First-principles data

Crystal, Space group, System, Method, Remark, Volume [A^3/atom], experimental value
LaO9Ta3, Pnma, -, DFT (r2SCAN), -, 12.2, volume = 12.11 Å³/atom (diffraction)
Ga1.875Dy0.125O3, C2/m, random alloy, DFT (r2SCAN), -, 10.8, -
Co0.833Ni2.167V2O8, Cmce, random mixed crystal, r²SCAN+U, -, 10.8, -
CaSn0.875V0.125O3, Pnma, random mixed crystal, r²SCAN+U, -, 12.2, -
Mo4Se10Ta, P1, -, r²SCAN+rVV10, -, 20.7, -
Bi1.25Fe0.75S3, Pnma, random alloy, r²SCAN+rVV10, "The cell didn't keep the structure that is given, since its atoms moved up to 1.2 Å from their sites and it was strained by 20%, so its values are those of a distorted form", 24.8, -
CaAu0.5Cu0.5In2, Cmcm, random alloy, DFT (r2SCAN), -, 22.9, -
GdYBiO2, I4/mmm, random mixed crystal, DFT (r2SCAN), -, 20.6, -